Simulation summary

In experiments on ScFe2 (P63/mmc), the net moment is 0.967 μB/atom (at 4.2 K, by magnetometry). With DFT (PBEsol), we obtain for C14 ScFe$_{2}$ a net spin moment of 0.78 Bohr magnetons per atom.
Experiment gives LuPd (Pm-3m) a volume of 19.91 Å³/atom (diffraction). With RPBE, we obtain for CsCl-type LuPd [Pm$\bar{3}$m] a volume per atom of 21.1 Å³/atom.